First-principles data

We ran rVV10 on triclinic C4H5NO4Se (space group P-1) (+0.8% axial strain in the [010] direction) and found that its cell volume per atom is 10.5 Å³/atom. We ran r2SCAN meta-GGA on SrLi2SiTe4 (space group I-42m) and found that its a is 7.486 Å, its lattice constant c is 8.635 Å, its volumetric mass density is 4.392 g cm⁻³ and its average nearest-neighbor distance ⟨d_NN⟩ is 2.714 Å. We ran rVV10 on matlockite-type PbFBr and found that its cell volume per atom is 22.8 Å³/atom. In experiments on it, the volume is 22.10 Å³/atom (diffraction). We ran r2SCAN meta-GGA on trigonal Mg5ZnSe3Te3 (space group P3m1) and found that its cell volume per atom is 29.0 Å³/atom. When trigonal K2ZnCoH6 (space group P-3m1) is calculated with HSE06 hybrid DFT, the formation enthalpy is -0.19 eV per atom. When Ni2Cu4Al9 (space group P-3m1) is calculated with r2SCAN meta-GGA, the D(E) averaged from about 0.4 eV below to about 0.4 eV above E_F is 0.218 states/eV per atom. We ran PET-OMat-S (machine-learned potential) on hexagonal La3NiGa5 (space group P-62m) and found that its bulk elastic modulus is 62 GPa. When trigonal PdNi2InSb (space group P3m1) (biaxial ε_∥ = +3%, (0001) plane) is calculated with HSE06 hybrid DFT, the D(E) averaged from about 0.2 eV below to about 0.2 eV above E_F is 0.389 states/eV per atom, the strain-induced change in total energy is 24.98 meV atom⁻¹ and the average of the two in-plane principal stresses (tension taken as positive) is 7.646 GPa. When monoclinic Cd4Bi3SbO14 (space group C2/m) is calculated with r2SCAN meta-GGA, the cell volume per atom is 13.5 Å³/atom. When tetragonal Ag6ZnGa (space group P4/mmm) is calculated with vdW-DF3-opt2, the D(E) averaged from about 0.2 eV below to about 0.2 eV above E_F is 0.324 states/eV per atom. We ran PBEsol+DMFT on trigonal ordered VS0.4Se0.8Te0.8 (space group P3m1) and found that its largest paramagnetic-state d-shell local moment at long times is 0.882 μB, its largest instantaneous d-shell magnetic moment is 2.056 μB and its m*/m_band is 1.767. When cubic In4Sn4Bi3Sb (space group P-43m) (at a pressure of 2 GPa) is calculated with r2SCAN meta-GGA (remark: doubtful), the D(E) averaged from about 0.4 eV below to about 0.4 eV above E_F is 0.318 states/eV per atom. We ran DFT (PBEsol) on rhombohedral ZnFeCr3AlSe8 (space group R3m) (remark: not the ground state) and found that its D(E) averaged from about 0.4 eV below to about 0.4 eV above E_F is 0.368 states/eV per atom, its spin polarization near E_F is -33.32 % and its largest on-site spin moment is 3.108 μB. We ran HSE06 hybrid DFT on monoclinic gallium(III) sulfide and found that its d_min(S–first shell) is 2.200 Å and its distance from S to its farthest first-shell neighbor is 2.336 Å. When Sc4CPb2 (space group I4/mmm) is calculated with HSE06 hybrid DFT (remark: without LO-TO splitting), the ω_max(Γ) is 536 1/cm. When orthorhombic CsMg3ZnPAs2 (space group Pmm2) (biaxial ε_∥ = -1.5%, (010) plane) is calculated with r2SCAN meta-GGA, the a is 4.211 Å, the length of lattice vector b is 4.453 Å, the lattice constant c is 10.52 Å, the volumetric mass density is 3.803 g cm⁻³, the average nearest-neighbor distance ⟨d_NN⟩ is 2.713 Å and the d_min(Zn–first shell) is 2.467 Å.